DFT results

## NbV2C (Cmcm)
r²SCAN results
bulk modulus: 256 GPa

## ScPt2CuO6 (P2)
r²SCAN results
formation energy: -1.43 eV per atom

## MgCuCsF6 (Cm)
r2SCAN+U results
twist of the spin spiral: 461 ° per nm
period of the spin spiral: 8 Å
angle from collinear of the spiral's nearest spins that turn: 72 °

## CoNbB (Pnma)
r²SCAN results
remark: the magnetic order is undecided
largest atomic moment: 0.33 μB
magnetisation: 0.13 T
size of the spin polarisation at Fermi level: 12 %
lead of parallel spins over the best other order: 1 meV per magnetic atom

## cobalt(II) oxide (CoO) (Ama2)
r2SCAN linear response, Monte Carlo results
Néel temperature by linear response: 451 K
lab value: CoO (Fm-3m): Néel temperature = 289 K (by heat capacity, on a single crystal)

## Ti2PtTe4 (C2/m)
r2SCAN+rVV10 results
formation energy: -0.67 eV per atom

## VAg2Cs4PS8 (F222)
HSE results
calculated band gap: 2.16 eV

## Zn2TeSe (P-4m2)
r2SCAN+rVV10 results
volume: 25.2 Å³ per atom

## CrCs10As14O4I2 (P1), (100) surface, no spin
r2SCAN+rVV10 results
remark: perhaps lowered by a distortion
surface energy: 0.21 J/m²

## Cu3VP2 (C2/m)
r2SCAN+rVV10 results
remark: the magnetic order is undecided
magnetic moment: 0.01 μB per atom

## CrV3Zr4As4 (Pmmm)
r²SCAN results
density: 7.14 g/cm³
energy above competing phases: 31 meV/atom
cohesive energy: 5.24 eV/atom
states at Fermi level: 0.50 per eV per atom

## cubic perovskite SrCoO3 (Pm-3m), (210) surface
r²SCAN results
work function: 5.02 eV

## V3KTe3 (P-1)
r2SCAN+rVV10 results
formation energy: -0.69 eV per atom

## FeGa3O6 (P-6m2)
PBE0 results
calculated least direct gap: 4.01 eV
density: 5.82 g/cm³
energy above competing phases: 108 meV/atom
lab value: Ga1.5Fe0.5O3 (alloy, C2/m): smallest direct gap = 3.68 eV (film, doped, optical transmission)

## VInO3 (C2)
r2SCAN+U results
calculated least direct gap: 1.25 eV

## NaCl-type tin monophosphide
r2SCAN+rVV10 results
density: 5.87 g/cm³
energy above competing phases: 23 meV/atom
cohesive energy: 3.55 eV/atom
states at Fermi level: 0.30 per eV per atom
lab value: density = 5.86 g/cm³ (NaCl type, high-pressure phase quenched to ambient, powder X-ray diffraction)